NbTiGe$_{2}$Si$_{2}$ in No. 5, tungsten dopant on a niobium site, doped with 16.7% tungsten
functional: DFT (PBEsol)
cell parameter a: 4.855 Å
lattice constant b: 8.406 Å
lattice constant c: 4.970 Å
mean dopant-site bond length (CN = 10): 2.712 Å
relative variation of the volume per atom: -0.642 %

beta-CsCl, (001) slab, film thickness 14.2 Å
functional: hybrid DFT (HSE06)
E$_{vac}$ − E$_{VBM}$: 6.7 eV
observed: CsCl (Pm-3m): ionisation energy 7.71 eV (photoelectric threshold)

Cd$_{3}$S$_{2}$Se in No. 156, neutral selenium vacancy defect, calculated in a cell of 24 atoms
functional: DFT (PBEsol)
mean outward relaxation of the nearest neighbours around the defect: -0.277 Å
maximum atomic displacement in the host lattice: 0.519 Å

SnTi$_{2}$Si$_{3}$O$_{12}$ in No. 1
functional: SevenNet-0+D3(BJ) (machine-learned potential)
mean atomic volume: 15 Å³/atom

NaH$_{4}$PO$_{5}$ in No. 11
functional: DFT (PBEsol)
mean atomic volume: 10 Å³/atom

AlGaN$_{2}$ in No. 26
functional: DFT (PBEsol)
mean atomic volume: 11 Å³/atom

beta-cristobalite SiO$_{2}$ in No. 122, (110) slab, film thickness 8.9 Å
functional: revPBE+D3(BJ)
remark: doubtful: it includes the strain energy of another functional's geometry
surface energy γ: 1.9 J/m2
observed: SiO2 (amorphous): mean surface energy 0.259 J/m² (296 K, surface enthalpy, dried precipitated silica gel, heat of solution calorimetry)

NbO in No. 221, neutral hydrogen in an interstitial position, 24-atom supercell, O-rich conditions
functional: SevenNet-0 (machine-learned potential)
E$_{form}$: 0.5 eV

TaWMoP3 in Amm2
functional: DFT (PBEsol)
E$_{form}$: -0.8 eV atom⁻¹

CuNi in P4/mmm, (110) surface, 5.3 Å film
functional: DFT (PBEsol)
DOS within ~0.2 eV of E$_{F}$: 1.171 states/eV per atom
degree of spin polarisation around E$_{F}$: -74.69 %
largest single-site spin moment (m$_{max}$): 0.802 Bohr magnetons

Hf$_{2}$SSe$_{3}$ in No. 6, nanosheet, number of layers: 3
functional: HSE06@PBE
calculated bandgap energy: 1.4 eV
observed: bulk Hf2SSe3 (alloy, P-3m1): band gap 1.35 eV (300 K, optical absorption edge)

beta-MoB$_{2}$, (11-20) slab, film thickness 9.1 Å
functional: DFT (PBE)
avg. NN distance r$_{NN}$: 1.902 Å
film thickness t from the outermost nuclear positions: 7.697 Å
shortest nearest-neighbor distance: 1.663 Å

Ge$_{4}$InBiSb$_{2}$Te$_{10}$ in No. 6
functional: DFT (PBE)
E$_{form}$: -0.1 eV atom⁻¹

Cs$_{6}$TeSF$_{2}$ in No. 225
functional: r2SCAN+D4
hole eff. mass (directional harmonic avg.): 1.099 m_0
modulus of rigidity (Hill average): 10.56 GPa
E$_{VRH}$: 26.90 GPa
highest zone-center phonon frequency of the computed cell: 225.8 cm^-1

TiGeSi in No. 22, (110) slab, film thickness 8.4 Å
functional: optB86b-vdW
DOS within ~0.2 eV of E$_{F}$: 0.568 states/eV per atom

Na3SbSeS3 in R3m, Mo substituting for Sb, 1 in 4
functional: PW91
remark: doubtful: it includes the strain energy of another functional's geometry
ΔE$_{sub}$: -1.1 eV

Cu$_{2}$ClI in No. 26
functional: DFT (PBE)
E$_{form}$: -0.3 eV atom⁻¹

ZnHg$_{4}$Se$_{5}$ in No. 160, (11-20) slab, film thickness 4.4 Å
functional: DFT (PBE)
avg. NN distance r$_{NN}$: 2.556 Å
film thickness t from the outermost nuclear positions: 2.710 Å
shortest nearest-neighbor distance: 2.401 Å

SnGe in No. 216, (110) slab, H-terminated 4.4 Å slab
functional: DFT (PBEsol)
E$_{vac}$ − E$_{VBM}$: 4.9 eV

Pt$_{3}$V in No. 221, (111) slab, film thickness 6.8 Å
functional: DFT (PBEsol)
vacuum work function: 5.4 eV

NiFe$_{5}$ in No. 65, (010) slab, film thickness 5.9 Å
functional: EAM (force field)
surface energy γ: 1.6 J/m2

Pd$_{2}$CaAs$_{2}$ in No. 139
functional: DFT (PBEsol)
DOS within ~0.2 eV of E$_{F}$: 0.371 states/eV per atom

W$_{4}$S$_{7}$Te in No. 156, chlorine dopant on a sulfur site (site 2 of 7), 1 out of 21
functional: DFT (PBE)
remark: doubtful: it includes the strain energy of another functional's geometry
ΔE$_{sub}$: 1.7 eV

PtSnS$_{4}$ in No. 10, -2.25% biaxial strain in the (001) plane ({10-10} of the parent hexagonal lattice)
functional: HSE06@PBE
calculated largest energy gap near the Fermi level: 1.126 eV
calculated energy gap between occupied and unoccupied states: 1.126 eV